| Crystal | Symmetry | Case | measured | Functional | Remark | Calculated energy gap [eV] |
|---|---|---|---|---|---|---|
| lead zinc tungstate | #87 | - | - | WC | - | 2.40 |
| Pb2ZrO2Se2 | #139 | +1% strain applied along the [110] axis | - | DFT-HSE06 | - | 1.77 |
| Fe2CoPd9 | #123 | - | - | BEEF-vdW | - | 0.00 |
| SbP5 | #8 | -4.5% equibiaxial strain in (001) | - | r²SCAN+D3(BJ) | - | 0.00 |
| Nb2MnFeIr2Al2 | P-4m2 | +1.5% biaxial strain in the (001) plane | - | MS1 | - | 0.00 |
| SnGe2Si2 | #44 | - | - | DFT-HSE06 | - | 0.60 |
| HgSnSeTe | P63mc | - | - | DFT-HSE06 | - | 0.57 |
| Ag5NiSn2 | #160 | - | - | PBEsol+DMFT | - | 0.00 |
| FeCo2Te4 | #12 | - | - | DFT-HSE06 | - | 0.00 |
| CaPdMn | #74 | - | - | DFT-HSE06 | not the ground state | 0.00 |
| VCo6Ge | #123 | -1.5% equibiaxial strain in (001) | - | TASK | doubtful | 0.00 |
| C2HgN2 | I-42d | at 6 GPa | - | HSE06+D3 | - | 5.64 |
| Mg3Sn3Se2Te4 | #12 | +1% strain applied along the [001] axis | - | DFT-HSE06 | - | 0.33 |
| Hf2CrRh | #123 | - | - | LDA (VWN) | - | 0.00 |
| LaZrNO2 | #51 | - | LaZrNO2 (Pnma): band gap 2.8 eV | LAK | - | 1.85 |
| S | P3221 | - | S (Fddd): band gap 2.65 eV (298 K) | DFT (LDA) | - | 2.16 |
| CdZnGeSe4 | I-4 | - | - | r²SCAN0 | - | 2.73 |
| Ba3SrPd4Te4 | #5 | - | - | revM11 | - | 5.09 |
| C10H8N2 | #14 | under an applied pressure of 3 GPa | - | r²SCANh | - | 3.82 |
| CoNiRu6 | #65 | - | - | DFT-HSE06 | - | 0.00 |
| K2PbCd2Te4 | #12 | under uniaxial strain of +2% in the [100] direction, other dimensions fixed | - | DFT-r2SCAN | - | 1.37 |
| HfZrO2Se2 | Pmm2 | at 4 GPa | - | DFT-PBEsol | - | 0.69 |
| tin disulfide | - | ultrathin sheet | - | DFT-HSE06 | - | 2.46 |
| Se | Cmme | - | Se (hexagonal, P3121): band gap 1.74 eV (300 K, direct) | r²SCAN+D3(BJ)+SOC | - | 0.70 |
| Ca6SnSiO2 | #123 | +1.2% equibiaxial strain in (110) | - | DFT-r2SCAN | doubtful: the gap is so narrow that the bands may be crossed or inverted | 0.07 |
| Ni7Si | #225 | under uniaxial strain of +2.4% in the [111] direction, other dimensions fixed | - | DFT-PBEsol | - | 0.00 |
| Mg4ZrTiO8 | #2 | - | - | mBJ | - | 4.06 |
| SbO2IF8 | #14 | under an applied pressure of 2 GPa | - | DD-PBE0 | - | 7.23 |
| ilmenite-type zinc metagermanate | - | -2.25% equibiaxial strain in (11-20) | - | DFT-HSE06 | - | 4.52 |
| C14H12O8S4 | #2 | under uniaxial strain of +3.6% in the [100] direction, other dimensions fixed | - | HSE06+D3(BJ) | - | 1.72 |
| La2ScAlO6 | #12 | - | - | CAM-B3LYP | - | 8.70 |
| K3Ag3SbAs | #160 | under an applied pressure of 4.5 GPa | - | evGW0@PBEsol | - | 1.36 |